orthorhombic TaNbO5 (Pmc21, no. 26); r2SCANh; theoretical band gap 3.91 eV
tetragonal ordered Mo0.5W0.5O3 (P4mm, no. 99), +3% uniaxial strain along [100], other dimensions held; revPBE; theoretical band gap 0.22 eV
trigonal ordered In0.25Ga0.75Se0.5S0.5 (P3m1, no. 156), at 2 GPa; PBE+D3(BJ); theoretical band gap 1.02 eV
MgCdAl4O8 (F-43m); PBE0@PBE; theoretical band gap 6.03 eV
SnSi5Ge6 (P-4m2), +2.25% shear strain between [110] and [001]; HSE06@PBE; theoretical band gap 0.79 eV
trigonal TiMoN2 (P3m1, no. 156), -4.5% biaxial strain in the (10-10) plane, other dimensions held; WC; theoretical band gap 0.00 eV
trigonal ordered In0.25Ga0.5Al0.25Se (P3m1, no. 156); PBE+D3(BJ); theoretical band gap 0.87 eV
BaHfTi2O7 (Imma); DFT-PBEsol; theoretical band gap 2.59 eV
tetragonal Ba2ScNbO6 (P4/mmm, no. 123); DFT (r2SCAN); theoretical band gap 0.88 eV
SrSnO2 (Cmc21); HSE06@PBE; theoretical band gap 1.61 eV
cubic TlHgCl3 (Pm-3m, no. 221); rVV10; theoretical band gap 0.00 eV; vs experiment: TlHgCl3 (Pnma): band gap = 2.74 eV (single crystal, 292 K, optical absorption edge)
trigonal ordered ZrS1.5Se0.5 (P3m1, no. 156); B3LYP; theoretical band gap 1.65 eV
orthorhombic Hg3SSeTe (Imm2, no. 44), on the lattice of Pb3SSeTe; DFT-PBEsol; theoretical band gap 0.00 eV
spinel tin nitride; DFT (r2SCAN); theoretical band gap 0.94 eV; vs experiment: band gap = 1.55 eV (γ, spinel)
2H-copper aluminum oxide, at 10 GPa; DFT-PBEsol; theoretical band gap 2.15 eV
rutile manganese(II) fluoride (P42/mnm, no. 136), +3.6% biaxial strain in the (001) plane, other dimensions held; PW91 (remark: not the ground state); theoretical band gap 1.69 eV; vs experiment: unstrained MnF2 (rutile, P42/mnm): band gap = 9.0 eV